CsNaMoCl$_6$ (space group P312, No. 149)
functional: DFT-r2SCAN
largest on-site spin moment: 1.520 Bohr magnetons

Cs2PbS2O8 (space group R-3m)
functional: GW (G0W0 from r2SCAN)
computed energy band gap: 6.4 eV

double perovskite Sr$_2$AlTaO$_6$
functional: HLE17
computed energy band gap: 3.9 eV

In$_4$NP$_2$As (space group Cm, No. 8)
functional: mBEEF
volume: 24 Å³/atom

Ga$_3$Al$_4$P$_6$Sb (space group R3m, No. 160)
functional: DFT-r2SCAN
computed lowest direct bandgap: 0.377 eV

LiInSe$_2$ (space group R$\bar{3}$m, No. 166)
functional: r2SCAN+rVV10
computed energy band gap: 1.2 eV
measured: LiInSe2 (orthorhombic, Pna21): band gap = 2.86 eV (direct)

Mg$_2$ScAl (space group P4/mmm, No. 123)
functional: DFT-PBEsol
ΔH$_f$: -0.2 eV atom⁻¹

hexagonal diamond Si, biaxially strained by -1% in the (11$\bar{2}$0) plane
functional: DFT-HSE06
volume: 20 Å³/atom
measured: unstrained Si (Fd-3m): volume = 20.02 Å³/atom (300 K, diffraction)

SrTa$_2$S$_4$O$_2$ (space group C2, No. 5)
functional: r2SCAN+D3(BJ)
hole conductivity effective mass (directional harmonic mean): 1.015 mₑ

NbS (space group Pm$\bar{3}$m, No. 221)
functional: DFT-r2SCAN
D$_{calc}$: 5.561 g/cc
mean distance to the closest neighbouring atom: 2.410 Å
lattice parameter a: 4.819 Å
mean bond length between the S site and its 4 nearest neighbours: 2.410 Å

RbBeCl$_3$ (space group Cmc2$_1$, No. 36)
functional: r2SCAN+D4
average high-frequency dielectric constant: 2.498
long-wavelength index of refraction (isotropic average): 1.581

TiZn$_2$Si (space group P4/mmm, No. 123), biaxially strained by +2% in the (001) plane
functional: DFT-PBEsol
computed energy band gap: 0.0 eV

SnSi$_7$ (space group I$\bar{4}$2m, No. 121), biaxially strained by -1% in the (001) plane
functional: DFT-PBEsol
volume: 21 Å³/atom

K2BrI (space group R-3m)
functional: RS-DDH
computed lowest direct bandgap: 6.218 eV

AgMg$_2$GaSe$_4$ (space group I$\bar{4}$2m, No. 121)
functional: PET-OMat-S (machine-learned potential)
bulk elastic modulus: 47 GPa

GaAl4N2P3 (space group I-4m2)
functional: DFT-PBEsol
ΔH$_f$: -0.6 eV atom⁻¹

Mg$_2$Zn$_3$CdSe$_2$Te$_4$ (space group C2, No. 5)
functional: DFT-HSE06
computed energy band gap: 2.1 eV

ScRhPt2 (space group #123), ε_[100] = +1%, uniaxial
functional: PET-OMat-S (machine-learned potential)
remark: without LO-TO splitting
highest optical phonon frequency at Γ: 233 cm⁻¹

AlSb (space group F$\bar{4}$3m, No. 216), [110] axis strained uniaxially by -1%
functional: DFT-PBEsol
remark: without LO-TO splitting
highest optical phonon frequency at Γ: 314 cm⁻¹
measured: unstrained AlSb (F-43m): highest zone-centre phonon = 319 cm⁻¹ (infrared reststrahlen reflectivity)

AlIn$_3$O$_4$ (space group Amm2, No. 38)
functional: SevenNet-l3i5 (machine-learned potential)
volume: 18 Å³/atom

TaTiSiC3 (space group P3m1)
functional: DFT-HSE06
ΔH$_f$: -0.1 eV atom⁻¹

SiO$_2$ (space group C222$_1$, No. 20)
functional: DFT-PBEsol
computed lowest direct bandgap: 5.598 eV
measured: SiO2 (P42/mnm): optical gap = 8.75 eV (single crystal, 290 K, optical absorption threshold)

Be$_2$CdZn$_3$Te$_6$ (space group P3m1, No. 156), strained +3% in shear between [1$\bar{1}$00] and [11$\bar{2}$0]
functional: PET-OMat-S (machine-learned potential)
strain energy per atom: 1.789 meV per atom
shear stress τ: 0.691 GPa

LiH$_3$S$_2$ (space group C2/m, No. 12)
functional: RPA@r2SCAN
ΔH$_f$: -0.5 eV atom⁻¹